{"formula": "tetragonal Na2NbO6Ta", "sg": "P4/mmm, #123", "xc": "PBE", "remark": "doubtful: it includes the strain energy of another functional's geometry", "formation energy [eV per atom]": -2.54}
{"formula": "tetragonal ClCsINa", "sg": "P4/mmm, #123", "xc": "PBEsol", "lattice constant a [Å]": 5.132, "lattice constant c [Å]": 6.481, "density [g/cm³]": 3.096, "mean distance to the nearest neighbour [Å]": 3.241}
{"formula": "hexagonal Ag2AlCu", "sg": "P-6m2, #187", "case": "under 4 GPa", "xc": "r²SCAN+rVV10", "computed band gap [eV]": 0.00}
{"formula": "orthorhombic MoSe8TaW2", "sg": "Pmm2, #25", "xc": "LDA", "remark": "doubtful", "density of states within about 0.4 eV of the Fermi level [states/eV per atom]": 0.261}
{"formula": "Sn2Sb2Se5", "sg": "Cm", "xc": "PET-OMat-S (machine-learned potential)", "volume [Å³ per atom]": 29.4}
{"formula": "cubic perovskite barium ruthenium trioxide", "sg": "Pm-3m, #221", "xc": "PBE+rVV10L", "computed band gap [eV]": 0.00}
{"formula": "orthorhombic Al4TaTi", "sg": "Imma, #74", "case": "(100) biaxial strain, ε = +1.6%", "xc": "PBEsol", "longest distance from Ta to its first shell of neighbours [Å]": 3.102, "strain normal to the (100) plane [%]": -1.208}
{"formula": "monoclinic MoNbSi8W2", "sg": "P2/m, #10", "case": "(010) biaxial strain, ε = +0.75%", "xc": "LDA", "longest distance from Mo to its first shell of neighbours [Å]": 2.645, "strain normal to the (010) plane [%]": -0.555}
{"formula": "CuAu-I Al0.5In0.5As", "xc": "PBEsol", "electron effective mass [electron masses]": 0.05}
{"formula": "trigonal BGaN4Sc2", "sg": "P3m1, #156", "xc": "PBEsol", "density [g/cm³]": 4.058, "mean distance to the nearest neighbour [Å]": 1.835, "lattice constant a [Å]": 3.252, "lattice constant c [Å]": 10.12, "mean distance from the Sc site to its 4 nearest neighbours [Å]": 2.035}
{"formula": "NaAgB2Se4", "sg": "I422", "case": "at 4 GPa", "xc": "HSE06@PBE", "computed band gap [eV]": 1.73}
{"formula": "monoclinic ordered NiGe0.5Si0.5", "sg": "P21, #4", "xc": "PBEsol", "density of states within about 0.2 eV of the Fermi level [states/eV per atom]": 0.366}
{"formula": "trigonal NaPSeTe", "sg": "P3m1, #156", "case": "under 4.5 GPa", "xc": "rSCAN", "volume [Å³ per atom]": 28.0}
{"formula": "VReS4", "case": "sheet, -2% biaxial strain in its plane", "xc": "PBEsol", "energy relative to the unstrained cell [meV/atom]": 12.80, "mean in-plane stress, positive in tension [N/m]": -3.649}
{"formula": "MnP-type chromium(III) phosphide", "expt.": "formation enthalpy = -124 kJ/mol (give or take 0.044, at 298 K, by chemical transport)", "xc": "MACE-MPA-0 (machine-learned potential)", "formation energy [eV per atom]": -0.56}
{"formula": "zincblende niobium(III) nitride", "sg": "F-43m, #216", "xc": "PBE", "remark": "doubtful: it includes the strain energy of another functional's geometry", "energy relative to the rocksalt structure [meV/atom]": 240.3}
{"formula": "monoclinic AlAs2I2V", "sg": "Cm, #8", "xc": "PBE+D3(BJ)", "lattice constant a [Å]": 15.08, "lattice constant b [Å]": 3.691, "lattice constant c [Å]": 6.028, "density [g/cm³]": 5.126, "mean distance to the nearest neighbour [Å]": 2.559, "β of the conventional cell [°]": 111.6}
{"formula": "trigonal PtS4Zr", "sg": "P3m1, #156", "xc": "PBE", "electron effective mass [electron masses]": 0.59}
{"formula": "SnMoS5", "sg": "Pmn21", "xc": "PBE", "remark": "doubtful: it includes the strain energy of another functional's geometry", "formation energy [eV per atom]": -0.14}
{"formula": "rhombohedral ordered GeS0.5Se0.5", "sg": "R-3m, #166", "xc": "rSCAN", "remark": "doubtful: it includes the strain energy of another functional's geometry", "formation energy [eV per atom]": -0.15}
{"formula": "Fe2TeO6", "sg": "P42/mnm", "case": "spins alternating (100) planes", "xc": "HSE06", "magnetic moment [μB per atom]": 0.00}
{"formula": "rhombohedral AlBi3O6", "sg": "R3, #146", "case": "+3% (0001) biaxial strain, out-of-plane dimension fixed", "xc": "PBE", "computed band gap [eV]": 2.27}
{"formula": "cubic trigermanium tetranitride", "sg": "I-43d, #220", "case": "under 2 GPa", "xc": "PBEsol", "computed band gap [eV]": 2.00}
{"formula": "orthorhombic Ba3NbO9SnZr", "sg": "Amm2, #38", "xc": "PBE", "remark": "doubtful", "density of states within about 0.4 eV of the Fermi level [states/eV per atom]": 0.216}